Calculated properties

## CsCd4As3 [P4/mmm], substitutional Ba impurity at the Cs site, 1 in 4
TPSS results
remark: doubtful: it includes the strain energy of another functional's geometry
substitution energy: -0.59 eV

## NaSnP [P63mc], (11-20) surface, 7.7 Å film
HSE06@PBE results
electron affinity: 2.36 eV

## ScTaO4 [C2/c]
r2SCAN meta-GGA results
formation energy: -3.43 eV per atom

## WMo2S4Se2 [P3m1], neutral Mo antisite on the Se site (next to 3 Mo), 36-atom cell, from the pure elements
vdW-DF results
remark: doubtful: it includes the strain energy of another functional's geometry
formation energy: 3.82 eV

## CdSb [Pbca], (010)-oriented surface, 4.1 Å film
PET-OMAD-S+D3(BJ) (machine-learned potential) results
surface energy: 0.62 J/m²

## Li2CaSi [P4/mmm]
SevenNet-l3i5 (machine-learned potential) results
bulk modulus: 33 GPa

## La5YO9 [Cm]
r2SCAN+D3(BJ) results
calculated widest gap near the Fermi level: 4.280 eV
calculated gap between filled and empty levels: 4.280 eV

## In2Al2P2SbAs [Pm]
DFT (PBE) results
volume: 26.5 Å³ per atom

## wurtzite GaAs
r2SCAN meta-GGA results
volume: 22.7 Å³ per atom
experiment: GaAs (F-43m): volume 22.59 Å³/atom (diffraction)

## Mg3Zn2CdO6 [P31m], (10-10)-oriented surface, 14.9 Å film
PBE+D3 results
ionization energy: 5.86 eV

## Sb2Te3, 2D sheet
HSE06@PBE results
ionization energy: 4.95 eV

## Ga2AsBi [P3m1]
DFT-LDA results
formation energy: -0.06 eV per atom

## Na2CuO2 [Immm], (010)-oriented surface, 9.1 Å film
RPBE results
magnetic moment: 0.00 μB per atom

## Sb4S3Te3, substitutional Br impurity at the Te site (site 1 of 3) in a sheet, 1 in 6
DFT (PBEsol) results
substitution energy: -0.20 eV

## Hg4ZnTe5 [Imm2], (100)-oriented surface, 6.7 Å film
optB88-vdW results
electron affinity: 3.75 eV

## Hf2ZrTiO8 [P-42m], substitutional La impurity at the Zr site, 1 in 4
DFT (PBEsol) results
lattice constant a: 5.061 Å
lattice constant c: 5.140 Å
mean distance from the doped site to its 8 nearest neighbours: 2.414 Å
change in volume per atom: 2.889 %

## MgZnHf2O6 [R3]
DFT (PBE) results
longitudinal speed of sound in a polycrystal: 6.072 km/s
transverse speed of sound in a polycrystal: 3.303 km/s
elastic Debye temperature: 481.7 K

## Sn3Ge7 [Cm]
DFT (PBE) results
lattice constant a: 14.10 Å
lattice constant b: 4.250 Å
lattice constant c: 10.49 Å
β of the conventional cell: 119.2 °

## Ga4AlSb5 [Cm], neutral H in an interstitial position, 30-atom cell
DFT (PBE) results
largest shift of a host atom: 0.537 Å

## In4AlP3Sb2 [Cm], (010)-oriented surface, 4.3 Å film
revPBE+D3(BJ) results
remark: doubtful: it includes the strain energy of another functional's geometry
surface energy: 0.68 J/m²

## Mg2Zn3SeTe4 [Cm], neutral Mg vacancy (next to 4 Te), 30-atom cell
DFT (PBE) results
mean outward shift of the defect site's first shell of neighbours: -0.265 Å
largest shift of a host atom: 0.300 Å

## Na3BiO4 [P2/c], neutral Na vacancy (site 3 of 3), 32-atom cell
r2SCAN meta-GGA results
calculated widest gap near the Fermi level: 0.687 eV
calculated gap between filled and empty levels: 0.654 eV
experiment: undoped Na3BiO4 (monoclinic, P2/c): band gap 2.61 eV (powder)

## NbMoCo2Si2 [Pmn21]
DFT-LDA results
formation energy: -0.71 eV per atom

## 2H-CuInO2 [P63/mmc], neutral O vacancy, 32-atom cell, from the pure elements
DFT (PBE) results
formation energy: 3.69 eV

## SiSn [Imm2], (100)-oriented surface, 8.4 Å film, hydrogen-capped
r2SCAN meta-GGA results
ionization energy: 4.68 eV

## Hf5NbN6 [C2/m]
SevenNet-0 (machine-learned potential) results
remark: without LO-TO splitting
highest zone-center phonon: 516 cm⁻¹

## Ti2CoPtSi2 [P21/m], (010)-oriented surface, 3.7 Å film
DFT (PBEsol) results
work function: 4.69 eV

## hexagonal Na3Sb [P63/mmc], (0001)-oriented surface, 14.2 Å film
DFT (PBEsol) results
mean distance to the nearest neighbour: 3.089 Å
distance between the film's outermost nuclei: 12.36 Å
shortest distance between two atoms: 3.065 Å

## TlGaPAs [R3m], (11-20)-oriented surface, 8.3 Å film
PBE+D3(BJ) results
ionization energy: 5.02 eV

## NiAs-type ZrTe
DFT (PBE) results
lattice constant a: 3.747 Å
lattice constant c: 7.934 Å
density: 7.532 g/cm³
mean distance to the nearest neighbour: 2.935 Å
shortest distance between two atoms: 2.935 Å
experiment: a = 3.953, c = 6.647 Å (NiAs type, 298 K)

## InGa2P3 [I-4m2], (100)-oriented surface, 7.9 Å film
DFT (PBEsol) results
ionization energy: 5.21 eV

## GaAl3O6 [R-3], (11-20)-oriented surface, 7.3 Å film
PBE0@PBE results
electron affinity: 3.44 eV